Calculated properties

compound  symmetry  system  method  remark  result  measured
TiNbC  Cm  -  r2SCAN  doubtful: the cell and its end members may not have kept one structure  mixing energy relative to Nb2C and Ti2C in the P-3m1 structure -2.157 meV atom⁻¹  -
Nb2ZnC  P6_3/mmc  (10-10) biaxial strain, ε = -1%  WC  -  DOS near EF (about ±0.2 eV) 0.382 states/eV per atom; strain-induced change in total energy 2.750 meV atom⁻¹; direction-averaged in-plane stress σip (positive for tension) -3.058 GPa  -
SrRh2Sn2  I4/mmm  on the lattice of SrAg2Sn2  r2SCAN  -  DOS near EF (about ±0.2 eV) 0.724 states/eV per atom; orientationally averaged unscreened plasma frequency 3.720 eV; ħω_p,ab 3.609 eV; c-axis unscreened plasma energy 3.931 eV; (ρλ)_avg over directions 15.96 10⁻¹⁶ Ω m²; resistivity–mean free path product in the basal plane 14.24 10⁻¹⁶ Ω m²  -
ordered In0.6Al0.4N  I-4m2  -  PET-OMAD-S (machine-learned potential)  -  incompressibility 156 GPa  -
RbCdYBr5Cl  P1  uniaxial [001] strain of +2%  r2SCAN  -  lowest optical-branch frequency at the BZ center (negative for an imaginary mode) 34.27 1/cm; average high-frequency dielectric constant 2.842; zero-frequency electronic refractive index (directional average) 1.686  -
Mg2PbSeS2  C2/m  -  HSE06  -  formation energy -1.15 eV atom⁻¹  -
cubic gallium mononitride  -  (110) biaxial strain, ε = -3%  Stillinger-Weber (force field)  -  volume 11.1 Å³ per atom  unstrained GaN (P63mc): volume 11.52 Å³/atom (diffraction)
MnPdNi2  P4/mmm  -  r2SCAN+SOC  -  calculated band gap 0.00 eV  -
Ba3Hf3Sb2P4  P-1  -  r2SCAN  -  calculated density 6.721 g/cc; mean nearest-neighbour distance 2.812 Å; a-axis lattice constant 7.085 Å; lattice constant b 7.139 Å; unit cell dimension c 7.757 Å; average distance d_avg from P to the 3 nearest atoms 2.695 Å  -
RbSnS2F  P2_1/m  -  PET-MAD-S 1.6 (machine-learned potential)  -  formation energy -1.54 eV atom⁻¹  -
SnBeSeTe  P6_3mc  -  rVV10  -  lowest optical-branch frequency at the BZ center (negative for an imaginary mode) 13.47 1/cm  -
MoRuNi2  I4/mmm  -  HISS  -  DOS near EF (about ±0.2 eV) 0.756 states/eV per atom; Fermi-surface average of vF 4.247 10⁵ m/s  -